Crystal	Symmetry	Method	Result	measured
Li6HgBi	P4/mmm	r2SCAN+rVV10	magnetic moment 0.00 μ_B/atom	-
Li3MoO4(OH)	Cc	r2SCAN+rVV10	crystal density 3.69 g cm⁻³; atomisation energy per atom 4.84 eV atom⁻¹	-
Pd2AgAuH2	Cmmm	PBEsol	ξ_0 (clean limit) 380 nm; electron–phonon coupling constant times mean square phonon energy 1067 meV²; relative spread of the superconducting gap Δ_k across the Fermi surface 160 %; λ_L (clean limit) 41 nm; ω_ln 32.5 meV	-
Sc2ZrC2	R-3m	r²SCAN	crystal density 4.19 g cm⁻³; E_hull (compound itself excluded from the hull) 8 meV/atom; atomisation energy per atom 6.54 eV atom⁻¹; density of states at the Fermi level 0.41 per eV per atom	-
Pt3Ga2Al3Si	I-4m2	r2SCAN, for the best-conducting or the mean polarisation	energy of the first plasmon for the polarisation of highest conductivity or averaged over polarisations 2.78 eV	-
Li2CdSiS4	Pmn21	G0W0@r2SCAN (with r2SCAN's spin-orbit coupling added)	computed E_g^dir (G0W0+SOC) 4.61 eV; computed energy difference between the lowest direct and fundamental quasiparticle gaps (G₀W₀ including spin–orbit coupling) 0.05 eV	-
Ti5ON4	Immm	r2SCAN with the coupling to phonons	Sommerfeld constant γ from r2SCAN 25.68 mJ/(mol K²)	-
ThP2Se6	P4_2/m	HSE06	computed energy gap 2.61 eV	-
PbPdF4	I4/mcm	r²SCAN	modulus of elasticity in shear 18 GPa; Young's modulus 50 GPa	-
NaPdGa	Pnma	r²SCAN	integrated solar absorptance A_sol of an optically flat surface 31 %; plasmonic figure of merit −ε′/ε″ at 633 nm 1.01; reflectance at 633 nm 71 %; visible light transmission (VLT) at 10 nm film thickness 35 %; reflectivity difference ΔR between polarisations at λ = 633 nm 13 points	-
KSbP2Se6	P21	r2SCAN+rVV10	cell volume per atom 27.0 Å^3/atom	volume = 27.52 Å³/atom (diffraction)
SrCaZnBiAs	Cmc2_1	r²SCAN	magnetic moment 0.00 μ_B/atom	-